Computed values

Compound & Space group & System & Functional & Remark & Theoretical VBM–CBM gap [eV] & measured \\
\hline
TiMoGe$_{4}$ & #31 & - & DFT (PBEsol) & - & 0.0 & - \\
TaNbCo & Fmmm & (110) surface, 6.4 Å film & HSE12 & - & 0.0 & - \\
CsBi$_{2}$F$_{7}$ & - & (100)-oriented film, slab thickness of about 7 Å, indexed in the ordered cell, F atoms nearest the surface replaced with Cl & HSE06 hybrid DFT & - & 4.7 & - \\
L12 FePd$_{3}$ & - & (311) surface, 6.9 Å slab & HSE06 hybrid DFT & - & 0.0 & bulk FePd3 (Pm-3m): band gap 0 eV (a metal, no gap) \\
La$_{3}$Ag$_{2}$Zn & - & (110)-oriented film, thickness ≈ 11 Å, indexed as {110} in the underlying cubic cell, Y substituted for the outermost La & PBEsol+D3(BJ)-ATM & - & 0.0 & - \\
Ti2Ir3Sn2 & R3m & (11-20) surface, 8.8 Å film & HSE06 hybrid DFT & - & 0.0 & - \\
LaHg$_{2}$ & #191 & (11$\bar{2}$0) surface, 7.5 Å slab & r2SCAN meta-GGA & - & 0.0 & - \\
Mg7Pd2Ag & P3m1 & (11-20) surface, 4.6 Å film & HSE06 hybrid DFT & - & 0.0 & - \\
Sc$_{4}$Ir$_{2}$Rh & #166 & - & optB88-vdW & - & 0.0 & - \\
RuAl$_{8}$ & - & (100)-oriented film, thickness ≈ 13 Å, indexed as {110} in the underlying cubic cell, Ti substituted for the outermost Al & HSE06 hybrid DFT & - & 0.0 & - \\
NbTi2SnS8 & C2 & - & r2SCAN meta-GGA & - & 0.0 & - \\
Hf2Ti4In2C & I4/mmm & (101) surface, 4.9 Å film & HSE06 hybrid DFT & - & 0.0 & - \\
InAl$_{2}$P$_{2}$Sb & #119 & - & mBEEF & - & 1.5 & - \\
Au$_{2}$SnBi & #187 & (11$\bar{2}$0) surface, 8.9 Å slab & r2SCAN meta-GGA & - & 0.0 & - \\
Rb2TiBr4I2 & C2/m & (001) surface, 12.4 Å film & HSE06 hybrid DFT & - & 2.4 & - \\
Heusler TiPd$_{2}$Sn & - & (110) surface, 9.0 Å slab & r2SCAN meta-GGA & - & 0.0 & - \\
NiPdSi & P-62m & - & DFT (PBEsol) & - & 0.0 & - \\
PdAuSn & I4mm & - & HSE06 hybrid DFT & - & 0.0 & - \\
L12 PdCu$_{3}$ & #221 & (311) surface, 6.6 Å slab & HSE06 hybrid DFT & - & 0.0 & bulk PdCu3 (Fm-3m): band gap 0 eV (a metal, no gap) \\
SnZn$_{3}$S$_{4}$ & #215 & - & GW (G0W0 from r²SCAN) & - & 1.3 & - \\
YSeS & P1 & - & M06-SX & - & 2.9 & - \\
Cs$_{4}$Cu$_{3}$AgO$_{4}$ & #42 & - & RS-DDH & - & 3.4 & - \\
Ca3LaRh4Sn8 & Cm & - & HSE06 hybrid DFT & - & 0.0 & - \\
Cs$_{2}$CuAuI$_{6}$ & #139 & (100) surface, 12.1 Å slab & HSE06 hybrid DFT & - & 1.4 & - \\
GdFeO3-type YVO$_{3}$ & - & (100) surface, 11.2 Å slab & HSE06 hybrid DFT & - & 2.4 & bulk YVO3 (orthorhombic perovskite, G-type spin and C-type orbital order, Pnma): band gap 1.5 eV (single crystal, 10 K, reflectivity with Kramers-Kronig analysis) \\
Ni$_{2}$B & #62 & - & DFT (PBEsol) & - & 0.0 & Ni2B (I4/mcm): band gap 0 eV (metallic, no gap) \\
TiSe$_{2}$ & #227 & (001) surface, 5.0 Å slab & HSE06 hybrid DFT & - & 1.2 & bulk TiSe2 (P-3m1): band gap 0.07 eV \\
HfTiVSi$_{2}$Ge & #59 & - & DFT (PBEsol) & - & 0.0 & - \\
InGeI$_{3}$ & #63 & (110) surface, 4.1 Å slab & DFT (PBEsol) & doubtful: the cell's symmetry or starting geometry may have kept it from a lower structure & 1.0 & - \\
FrAuSe & #63 & - & sX-LDA & - & 2.0 & - \\
Pd6SiSb2 & P-62m & - & DFT-LDA & - & 0.0 & - \\
Cu2SnTe3 & Imm2 & (010) surface, 6.4 Å film & DFT (PBEsol) & - & 0.0 & - \\